Calculated properties

GeZrO3 (I4/m), at 1 GPa by rev-vdW-DF2 → relative volume variation -4.101 %
cubic perovskite RuBaO3 (Pm-3m) by PBEsol → crystal density 7.570 g/cm³, average nearest-neighbor distance ⟨d_NN⟩ 2.152 Å, unit-cell parameter a 3.975 Å, mean Ba-site bond distance (CN = 5) 2.811 Å [observed: a = 4.006 Å (powder X-ray diffraction)]
VWN2 (P63/mmc) by PBE → crystal density 11.54 g/cm³, average nearest-neighbor distance ⟨d_NN⟩ 2.105 Å, unit-cell parameter a 2.800 Å, length of lattice vector c 11.14 Å, mean V-site bond distance (CN = 6) 2.076 Å
TaNBr (Cmmm), at 16 GPa by PBE → longest Ta bond length in the first coordination shell 2.043 Å, relative volume variation -9.341 %
ordered MoS1.5Se0.5 (P3m1), +1.5% biaxial strain in the (0001) plane by GFN1-xTB (tight binding) (remark: doubtful: it relaxed to a cell whose proportions differ from the given one's by over 8%) → electron effective mass m* 0.79 mₑ
TiSi4C5 (R3m), +1% biaxial strain in the (0001) plane by PBEsol → relative change in the (0001) interplanar spacing -0.338 %
Cu3MgO4 (P-43m) by MS2 → theoretical band gap 0.00 eV
Ni3Co3FePd (P4mm) by PBEsol → volume per atom 11.1 Å^3/atom
ordered GeZr0.5Ti0.5O3 (I4mm) by PBEsol → unit-cell parameter a 5.384 Å, length of lattice vector c 9.107 Å, crystal density 4.785 g/cm³, average nearest-neighbor distance ⟨d_NN⟩ 1.945 Å
Zn4Mg3O7 (R3m), R3m order with 14% unlike pairs by PBE → heat of formation -1.95 eV/atom
InAg (C2/m) by r²SCAN+SOC → volume per atom 21.1 Å^3/atom
Ti2NiMnO6 (R3), +1.12% shear strain between [11-20] and [0001] by PBEsol+U → magnetic moment per atom 0.30 μB per atom
Al8Cu4AgIr3 (Cm), +0.5% biaxial strain in the (100) plane by PET-OMAD-S (machine-learned potential) → strain energy E_s 0.574 meV atom⁻¹, average in-plane stress (σ_xx + σ_yy)/2 (tensile > 0) 1.250 GPa
V2O5 (I4/mmm), at 7.5 GPa by PBEsol → electronic DOS in a window of about ±0.2 eV centered on the Fermi energy 0.283 states/eV per atom
CoFeVGe (F-43m) by SCAN → magnetic moment per atom 0.50 μB per atom [observed: CoFeVGe (alloy, Im-3m): saturation moment per atom = 0.4481 μB (100 K, magnetization isotherm to 3 T)]
Mn2CdGeO6 (P-3m1) by PET-OMat-S (machine-learned potential) (remark: doubtful: it relaxed to a cell whose proportions differ from the given one's by over 8%) → lowest ω_opt(Γ) (< 0 if imaginary) 67.68 1/cm
ordered Si0.5Ge0.5O2 (P-421m) by PBE → crystal density 5.141 g/cm³, average nearest-neighbor distance ⟨d_NN⟩ 1.804 Å, unit-cell parameter a 4.354 Å, length of lattice vector c 5.611 Å, mean Si-site bond distance (CN = 6) 1.813 Å
Ti2NbHfO8 (P422) by PBE (remark: doubtful: it includes the strain energy of another functional's geometry) → heat of formation -3.12 eV/atom
Ti2CN (P4/mmm), +1.6% uniaxial strain along [100] by GFN1-xTB (tight binding) → lowest ω_opt(Γ) (< 0 if imaginary) 225.6 1/cm
Hf3ZrC4 (Cmmm), +1.5% uniaxial strain along [100] by rev-vdW-DF2 → theoretical band gap 0.00 eV
ordered ZnSe0.5Te0.5 (P3m1) by PET-MAD-S 1.6 (machine-learned potential) → stiffness matrix element C44 22.04 GPa, Poisson's ratio from the Hill-averaged bulk and shear moduli 0.287, longitudinal wave velocity of the polycrystalline aggregate 4.002 km s⁻¹, polycrystalline transverse sound velocity 2.187 km s⁻¹, Debye temperature (elastic) 246.3 K
rutile CrO2, +0.5% uniaxial strain along [001] by PBEsol → electronic DOS in a window of about ±0.2 eV centered on the Fermi energy 0.253 states/eV per atom, spin polarisation near the Fermi level 100 %, maximum site-projected spin moment 1.718 μB, strain energy E_s 0.242 meV atom⁻¹, uniaxial stress (+ tensile, − compressive) 1.834 GPa
ordered MoS0.5Se1.5 (P3m1) by PBE+D3(BJ) → volume per atom 19.0 Å^3/atom
2H-AlP, +1% uniaxial strain along [1-100] by PBE → theoretical band gap 1.87 eV [observed: unstrained AlP (zinc blende, F-43m): band gap = 2.43 eV (298 K)]
SnCuO2 (P4mm) by PBE+D3(BJ) → crystal density 5.828 g/cm³, average nearest-neighbor distance ⟨d_NN⟩ 2.032 Å, unit-cell parameter a 3.847 Å, mean Cu-site bond distance (CN = 4) 1.955 Å
ordered Hf0.5Zr0.5O2 (Cmmm), -2% biaxial strain in the (001) plane by PBEsol (remark: without LO-TO splitting) → highest optical phonon frequency at Γ 820 1/cm
cubic perovskite VCaO3 by MACE-MPA-0 (machine-learned potential) → volume per atom 11.5 Å^3/atom
CdI2-type HfSe2 by PBE+D3(BJ) → crystal density 7.692 g/cm³, average nearest-neighbor distance ⟨d_NN⟩ 2.666 Å, unit-cell parameter a 3.713 Å, length of lattice vector c 6.082 Å, mean Hf-site bond distance (CN = 6) 2.666 Å [observed: density = 7.46 g/cm³, a = 3.75, c = 6.16 Å (X-ray diffraction)]
Ti2HfPb3O9 (P4mm) by SevenNet-l3i5 (machine-learned potential) (remark: doubtful: it relaxed to a cell whose proportions differ from the given one's by over 8%) → K_0 57 GPa
marcasite-type FeSe2 (Pnnm), +2% biaxial strain in the (010) plane, other dimensions held by PBE → average nearest-neighbor distance ⟨d_NN⟩ 2.388 Å, shortest bond length from Se to its first coordination sphere 2.388 Å, longest Se bond length in the first coordination shell 2.641 Å
SiO2 (P6322), +1.2% biaxial strain in the (10-10) plane by PBE → volume per atom 16.6 Å^3/atom [observed: unstrained SiO2 (P3221): volume = 13.03 Å³/atom (diffraction)]
Sn2Co2CuAg3 (Amm2), +3% uniaxial strain along [100] by PBEsol → theoretical band gap 0.00 eV